First-principles data

N12-SX run on CsRbCaFeH6 (P3m1) finished: m_e* = 0.58 m0
DFT-LDA run on AsS (arsenic(II) sulfide) (C2/c, monoclinic) finished: theoretical E_g = 0.88 eV [lab value: AsS (P21/c): band gap 2.4 eV (single crystal, photoconductivity threshold)]
hybrid DFT (HSE06) run on PbMgSe2 (Pmc21, orthorhombic) finished: strong optical absorption onset E_onset at 10 μm⁻¹ = 3.164 eV, R at 589 nm = 20.13 %, RI at 589 nm = 2.627, k at 589 nm = 0.000, RI at 193 nm = 1.838, k at 193 nm = 1.629
DFT (r2SCAN) run on ZrNbSi2Bi2 (P4mm, tetragonal), uniaxial [001] strain of +2.4% finished: unit-cell edge length a = 3.745 Å, unit cell dimension c = 8.888 Å, ρ_calc = 8.767 g/cm3, average nearest-neighbor distance = 2.793 Å, smallest first-neighbour distance of silicon = 2.648 Å, largest Si–ligand distance in the first coordination shell = 2.821 Å
TM run on Ag3Pd2Sn (C2, monoclinic) finished: average DOS within approximately ±0.2 eV of the Fermi level = 0.351 states/eV per atom
hybrid DFT (HSE06) run on ScCu5 (F-43m, cubic) finished: lowest zone-center optical phonon frequency (negative if imaginary) = 83.70 cm-1
DFT-LDA run on α-oxygen, under 4.5 GPa pressure (remark: doubtful) finished: directional harmonic mean hole mass ⟨1/m_h*⟩⁻¹ = 3.306 m0
DFT (r2SCAN) run on Y2AuPd3 (P4mm), +0.5% uniaxial strain along [100] finished: theoretical E_g = 0.00 eV
OFR2 run on Zr2S3Se (Fmm2, orthorhombic), under 12 GPa pressure finished: average DOS within approximately ±0.2 eV of the Fermi level = 0.431 states/eV per atom
MACE-MPA-0 (machine-learned potential) run on Ir3Si4 (R-3m, rhombohedral) finished: elastic constant C44 = 98.65 GPa, Hill-averaged Poisson ratio = 0.370, polycrystalline longitudinal sound velocity = 5.101 km s⁻¹, transverse wave speed c_T in a polycrystalline solid = 2.318 km s⁻¹, θ_D^el = 312.5 K
mTASK run on Cu3Fe2Co (Pm) finished: theoretical E_g = 0.00 eV
B1WC run on AuCl3 (P21/c), at 1.5 GPa finished: theoretical E_g = 2.24 eV
AM05 run on MnCoB2 (Pmc21, orthorhombic) (remark: doubtful: the average over energy may be far from the value at the Fermi level itself, and can even change the other way) finished: average DOS within approximately ±0.2 eV of the Fermi level = 0.650 states/eV per atom
PET-MAD-S 1.6 (machine-learned potential) run on In4Al2Sb3As3 (P-4m2) finished: formation energy from the elements = -0.31 eV/atom
PET-OMat-S (machine-learned potential) run on Ag2BrI (P4/mmm) finished: elastic constant C44 = 9.23 GPa, Hill-averaged Poisson ratio = 0.367, polycrystalline longitudinal sound velocity = 2.727 km s⁻¹, transverse wave speed c_T in a polycrystalline solid = 1.250 km s⁻¹, θ_D^el = 139.7 K
DFT (r2SCAN) run on Ga5N2P2As (Imm2, orthorhombic), uniaxial [010] strain of -1% finished: volume = 16.6 Å³ per atom
rev-vdW-DF2 run on HfPt2S2Se4 (Cm, monoclinic) (remark: doubtful) finished: directional harmonic mean hole mass ⟨1/m_h*⟩⁻¹ = 0.763 m0
PET-OMat-S+D3(BJ) (machine-learned potential) run on Hf3ZrS7Se (P3m1, trigonal) finished: volume = 21.9 Å³ per atom
DFT (PBEsol) run on Ca6Cd2N (Fm-3m, cubic) finished: volume = 27.6 Å³ per atom
DFT (PBEsol) run on HfZr4Zn (P4/mmm, tetragonal), +1.5% biaxial strain parallel to (100) finished: volume = 21.1 Å³ per atom
HSE06+D3 run on P (R-3m) finished: theoretical E_g = 3.70 eV [lab value: P (black phosphorus (orthorhombic), Cmce): band gap 0.33 eV (4.4 K, scanning tunneling spectroscopy)]
DFT-LDA run on BaTiO3 (Amm2), +4.5% shear strain between [010] and [100] finished: m_e* = 0.81 m0 [lab value: unstrained BaTiO3 (phase not stated): electron mass 10 m_e (smallest effective mass, slightly oxygen-deficient)]
DFT-LDA run on Cd3Be2STe4 (Cm, monoclinic), +4.5% [010]/[100] shear strain finished: directional harmonic mean hole mass ⟨1/m_h*⟩⁻¹ = 0.252 m0
DFT (PBEsol) run on Ti2Pd2GaSb (Pmn21, orthorhombic) (remark: doubtful: it relaxed to a cell whose proportions differ from the given one's by over 8%) finished: total energy with respect to the I-42d-ordered phase = 4.598 meV atom⁻¹
hybrid DFT (HSE06) run on Mg3Zn3S2Se4 (Cm, monoclinic) finished: volume = 23.5 Å³ per atom
r²SCAN+rVV10 run on VMo2NbS8 (P2/m, monoclinic) finished: average DOS within approximately ±0.4 eV of the Fermi level = 0.651 states/eV per atom
PET-OMat-S (machine-learned potential) run on Cd3Ag2Zn2P4 (P-3m1) finished: volume = 19.8 Å³ per atom
MACE-MPA-0 (machine-learned potential) run on Mo2RuCo5 (Amm2, orthorhombic) finished: VRH shear modulus G = 118.0 GPa, Young's modulus (Voigt–Reuss–Hill average) = 302.1 GPa, Hill-averaged Poisson ratio = 0.280, polycrystalline longitudinal sound velocity = 6.178 km s⁻¹, transverse wave speed c_T in a polycrystalline solid = 3.413 km s⁻¹, θ_D^el = 493.9 K
hybrid DFT (HSE06) run on CdZnSSe (P63mc, hexagonal), +2% biaxial strain parallel to (10-10) finished: theoretical lowest direct bandgap = 2.040 eV, elastic strain energy = 5.320 meV atom⁻¹, average of the two in-plane principal stresses (tension taken as positive) = 1.919 GPa [lab value: Cd0.5Zn0.5S0.5Se0.5 (wurtzite, P63mc): band gap 2.43 eV (film, 300 K, optical transmission)]
hybrid DFT (HSE06) run on Li7TaO6 (R3, rhombohedral), +0.5% biaxial strain parallel to (10-10) finished: volume = 9.2 Å³ per atom
hybrid DFT (HSE06) run on Ag5PdAl (P1, triclinic) finished: theoretical E_g = 0.00 eV
WC run on CdSc2SnO6 (R3, rhombohedral), uniaxial [0001] strain of -0.5% finished: theoretical lowest direct bandgap = 2.669 eV